NiTi₂ZrSi₄ [Pm, monoclinic]; DFT (PBE); shortest Si–neighbor distance in the first coordination shell 2.355 angstrom; maximum first-shell bond length around silicon 2.921 angstrom
Li4SrSe2I2 [P4/mmm]; RPBE; average electron effective mass 0.55 m_0
Zr2TaNb2N5 [Imm2], +2% uniaxial strain along [100]; DFT (PBE) (remark: doubtful); strain-induced change in total energy 4.150 meV atom⁻¹
ordered CdSe₀.₅Te₀.₅ [R3m, rhombohedral], biaxially strained by -1% in the (0001) plane; bond-order (force field); lowest optical phonon frequency at Γ (imaginary shown as negative) 55.47 cm⁻¹
Ti₂Pb₃S₇ [I4/mmm, tetragonal]; PET-OMat-S (machine-learned potential); heat of formation -0.74 eV/atom
W₃Al [Fm-3m, cubic]; DFT-LDA; atomic volume 15.0 Å^3/atom
Al₂LuLaO₆ [P4/mmm, tetragonal], at 1.5 GPa; DFT (PBE); a-axis lattice constant 3.732 angstrom; lattice parameter c 7.459 angstrom; mass per unit volume 7.414 g cm⁻³; mean nearest-neighbour (NN) spacing 2.005 angstrom; shortest Lu–neighbor distance in the first coordination shell 2.588 angstrom; maximum first-shell bond length around lutetium 2.639 angstrom
VLiAs₂O₇ [P2₁, monoclinic]; PBE+U; calculated E_CBM − E_VBM over the mesh k-points only (may exceed the true Eg, taken as 0 if below 0.1 eV) 2.31 eV
rock-salt indium(III) nitride; optB88-vdW (remark: without LO-TO splitting); maximum zone-center phonon frequency (no LO-TO splitting) 238 cm⁻¹; vs lab value: InN (F-43m): highest zone-centre phonon 457 cm⁻¹ (film, Raman scattering)
CoSb₆S₂ [P-62m, hexagonal]; r2SCAN meta-GGA; heat of formation 0.34 eV/atom
PbInSi [P6₃/mmc, hexagonal]; LAK (remark: doubtful: it includes the strain energy of another functional's geometry); heat of formation 0.59 eV/atom
AlGaInN₃ [Cc, monoclinic]; HSE06@PBE; calculated band gap 2.46 eV
TaReS2Se2 [P3m1]; r2SCAN+rVV10 (remark: doubtful: it includes the strain energy of another functional's geometry); heat of formation -0.69 eV/atom
InSbNi₂O₆ [R3, rhombohedral], biaxially strained by -3% in the (0001) plane; PBE+U; net magnetization 0.00 Bohr magnetons per atom
Fe₂NaCs₃F₈ [C2, monoclinic]; PBE+U; largest local magnetic moment (spin contribution) 3.760 μ_B
SnZnO₂ [P4mm, tetragonal]; vdW-DF-cx; c44 -11.31 GPa
SrRuO₃ (SRO) [Pm-3m, cubic], same cell size and shape as SrFeO₃; DFT (PBEsol); net magnetization 0.18 Bohr magnetons per atom; vs lab value: unstrained SrRuO3 (orthorhombic): saturation moment per atom 0.28 μB (low temperature)
NiPtCoFe₅ [P4/mmm, tetragonal], [010] axis strained uniaxially by -0.8%; DFT (PBEsol); net magnetization 1.91 Bohr magnetons per atom
rock-salt NaF [Fm-3m], +1% uniaxial strain along [110]; MACE-MPA-0 (machine-learned potential); strain-induced change in total energy 0.277 meV atom⁻¹; uniaxial stress σ (positive in tension) 0.673 GPa
K2SbNbO6 [P4/mmm]; WC; calculated min. direct gap 1.065 eV
MoNbCN [R3m, rhombohedral], biaxially strained by -3% in the (0001) plane; WC; density of states within about 0.2 eV of the Fermi energy 0.396 states/eV per atom; average Fermi velocity 5.378 10⁵ m/s; strain-induced change in total energy 34.96 meV atom⁻¹; ⟨σ∥⟩ (tension positive) -16.90 GPa
SnSi2CGe2 [Cm], +1.2% biaxial strain in the (001) plane; PET-MAD-S 1.6 (machine-learned potential); atomic volume 19.0 Å^3/atom
zinc-blende GaBi [F-43m]; DFT (PBE); density of states within about 0.2 eV of the Fermi energy 0.112 states/eV per atom
TaHfVC₃ [P-3m1, trigonal], P-3m1 chemical order, 33% hetero-pairs; DFT (PBE); a-axis lattice constant 3.156 angstrom; lattice parameter c 15.24 angstrom; mass per unit volume 11.28 g cm⁻³; mean nearest-neighbour (NN) spacing 2.197 angstrom